DFT results

Experimentally, LaRhP (I41md) has a = 4.185 Å. DFT-PBEsol gives tetragonal lanthanum rhodium phosphide (LaRhP) (space group I4$_{1}$md, No. 109) a lattice parameter along the a axis of 4.100 Å, a c-axis lattice parameter of 14.22 Å, a mass per unit volume of 7.581 g/cm3 and a ⟨d$_{NN}$⟩ of 2.607 Å.

OFR2 gives hexagonal titanium palladium sulfide (TiPdS$_{2}$) (space group P-6m2, No. 187) a density of states within about 0.2 eV of the Fermi energy of 0.829 states/eV per atom and a mean Fermi velocity ⟨v$_{F}$⟩ of 2.485 10⁵ m/s.

DFT-PBEsol gives tetragonal V-Fe-Ni compound V$_{2}$FeNi$_{3}$ (space group P4/mmm, No. 123) (remark: without LO-TO splitting) a highest-frequency Γ mode without LO–TO splitting of 292 1/cm.

DFT-r2SCAN predicts that TiCr2VC2 (space group P63/mmc) (remark: doubtful) has a net magnetic moment μ of 0.10 Bohr magnetons per atom.

DFT-HSE06 gives Mg3Hg2Se5 (space group I-4m2) a lattice parameter along the a axis of 4.285 Å, a c-axis lattice parameter of 30.00 Å, a mass per unit volume of 5.237 g/cm3, a ⟨d$_{NN}$⟩ of 2.606 Å, a smallest first-neighbour distance of selenium of 2.576 Å and a distance from Se to its farthest first-shell neighbor of 2.670 Å.

r2SCAN+D3(BJ) predicts that orthorhombic CH$_{3}$GeNO (space group Pnma, No. 62) has a computed energy band gap of 5.54 eV.

DFT-r2SCAN gives NbAu3 (space group Pmmn) a computed energy band gap of 0.00 eV.

DFT-PBEsol predicts that orthorhombic Y-Pd compound YPd (space group Pnma, No. 62) has a mass per unit volume of 7.536 g/cm3, a ⟨d$_{NN}$⟩ of 2.870 Å, a b-axis lattice constant of 4.566 Å, a c-axis lattice parameter of 5.497 Å and an average distance from the Y site to its 7 nearest neighbors of 2.951 Å.

DFT (LDA) gives KRb3Li4Te4 (space group I4mm) (-1.5% biaxial strain in the (001) plane) an effective mass of electrons of 0.23 m_0.

DFT-PBEsol gives hexagonal BaCaNH (space group P6$_{3}$mc, No. 186) (+1.2% strain applied along the [0001] axis) an atomic volume of 18.9 Å3/atom.

PBEsol+DMFT gives trigonal VSn$_{4}$S$_{6}$Se$_{4}$ (space group P3m1, No. 156) a largest paramagnetic-state d-shell local moment at long times of 1.218 Bohr magnetons, a maximum short-time (τ = 0) d-shell moment of 2.037 Bohr magnetons and a ratio of the quasiparticle effective mass to the band mass of 2.139.

DFT-r2SCAN gives Ba6NiAu (space group P-31c) (on the lattice of Ba6NiCu) a density of states within about 0.4 eV of the Fermi energy of 0.907 states/eV per atom, an arithmetic mean of the Voigt and Reuss shear moduli of 7.33 GPa, an E$_{VRH}$ of 18.56 GPa, a C$_{11}$ of 22.64 GPa, a C$_{12}$ of 8.07 GPa and a C$_{13}$ of 7.30 GPa.

DFT-PBEsol gives monoclinic iron(III) sulfide (space group C2/m, No. 12) a net magnetic moment μ of 0.50 Bohr magnetons per atom.

As measured, In0.75Ga0.25P (P63mc) has a band gap of 1.6 eV (nanostructure, 10 K, photoluminescence assigned to band-to-band emission). DFT-HSE06 gives tetragonal indium gallium phosphide (In$_{3}$GaP$_{4}$) (space group I-42m, No. 121) a computed energy band gap of 1.64 eV.

DFT-PBEsol predicts that orthorhombic Rh-Co-Ni compound RhCo$_{3}$Ni$_{2}$ (space group Amm2, No. 38) has a formation energy of 0.03 eV atom⁻¹.

DFT-PBEsol predicts that an isolated sheet of HfTaS2Se2 (under an in-plane biaxial strain of +1.2%) has a density of states within about 0.2 eV of the Fermi energy of 0.339 states/eV per atom, an energy relative to the unstrained structure of 3.028 meV/atom and an avg. in-plane σ$_{2D}$ (tension > 0) of 1.188 N/m.

DFT-PBEsol predicts that tetragonal barium nickel palladium phosphide (BaNiPdP$_{4}$) (space group I-4m2, No. 119) has a density of states within about 0.2 eV of the Fermi energy of 0.362 states/eV per atom, an arithmetic mean of the Voigt and Reuss shear moduli of 37.70 GPa, an E$_{VRH}$ of 101.2 GPa, a C$_{11}$ of 143.8 GPa, a C$_{12}$ of 103.4 GPa and a C$_{13}$ of 76.82 GPa.

TPSS predicts that IrRh2Pt12 (space group I4/m) (at 20 GPa) (remark: doubtful) has a RI at 589 nm of 2.110.

DFT-r2SCAN predicts that monoclinic Sc-Au-Cd compound Sc$_{2}$Au$_{2}$Cd$_{3}$ (space group C2/m, No. 12) has a formation energy of -0.51 eV atom⁻¹.

DFT-r2SCAN predicts that tetragonal Lu-Mn-Sn compound LuMn$_{2}$Sn$_{2}$ (space group I4/mmm, No. 139) (remark: not the ground state) has a net magnetic moment μ of 1.55 Bohr magnetons per atom.

MS0 predicts that LiBSe2 (space group I-42d) (-0.5% uniaxial strain along [001]) has a strong-absorption onset (α = 10 μm⁻¹) of 4.466 eV, a R(589 nm) of 18.35 %, a RI at 589 nm of 2.499, an optical constant k at λ = 589 nm of 0.000, a RI at 193 nm of 3.010 and an optical constant k at λ = 193 nm of 2.116.

DFT-r2SCAN predicts that rhombohedral In$_{5}$AlN$_{4}$P$_{2}$ (space group R3, No. 146) has a formation energy of -0.18 eV atom⁻¹.

DFT-r2SCAN gives monoclinic C$_{6}$H$_{10}$O$_{6}$ (space group C2, No. 5) (pressure: 6 GPa) (remark: doubtful) an effective mass of electrons of 5.88 m_0.

PBEsol+DMFT gives orthorhombic Mn-Co compound Mn$_{3}$Co$_{5}$ (space group Pmm2, No. 25) a largest paramagnetic-state d-shell local moment at long times of 0.609 Bohr magnetons, a maximum short-time (τ = 0) d-shell moment of 2.155 Bohr magnetons and a ratio of the quasiparticle effective mass to the band mass of 1.636.